First-principles data

Task: estimate the DFT (PBEsol) result for Al2AsP (space group R3m) ((11-20) biaxial strain, ε = +1.5%).
Answer: static k value 11.2

Task: estimate the MACE-MPA-0 (machine-learned potential) result for ScSn3N4 (space group Pm-3m).
Answer: volume 14.0 Å3/atom

Q: What does DFT-LDA give for cubic perovskite PbSnO3 (space group Pm-3m)?
A: The E_f is -1.71 eV/atom.

Task: estimate the DFT (PBE) result for LuLaCrGa6 (space group F-43m).
Answer: magnetization M 0.20 μB/atom

Task: estimate the MACE-MPA-0 (machine-learned potential) result for polar orthorhombic ZrO2 (+2.4% uniaxial deformation along [100]).
Answer: volume 12.0 Å3/atom
Measurements on unstrained ZrO2 (Pca21) find a volume of 11.28 Å³/atom (diffraction).

Task: estimate the MACE-MPA-0 (machine-learned potential) result for BaSrHf2O6 (space group P42/mcm).
Answer: volume 14.5 Å3/atom

Task: estimate the DFT (PBE) result for rhombohedral CsPbF3.
Answer: E_f -2.53 eV/atom

Q: What does HSE06 hybrid DFT give for ScYAl2O6 (space group Imm2)?
A: The calculated minimum direct energy gap is 5.629 eV.

Task: estimate the r2SCAN meta-GGA result for SnGe7Se8 (space group Cm) (+2% uniaxial deformation along [100]).
Answer: calculated minimum direct energy gap 1.156 eV

Task: estimate the DFT (PBEsol) result for TiTaGe2Si2 (space group F222).
Answer: density of states N(E) averaged over approximately EF ± 0.2 eV 0.284 states/eV per atom

Q: What does DFT (PBE) give for PdNiGaAl (space group P4mm) (remark: doubtful: it includes the strain energy of another functional's geometry)?
A: The E_f is -0.59 eV/atom.

Q: What does WC give for La2LuScO6 (space group Pm) (remark: doubtful: it includes the strain energy of another functional's geometry)?
A: The E_f is -3.58 eV/atom.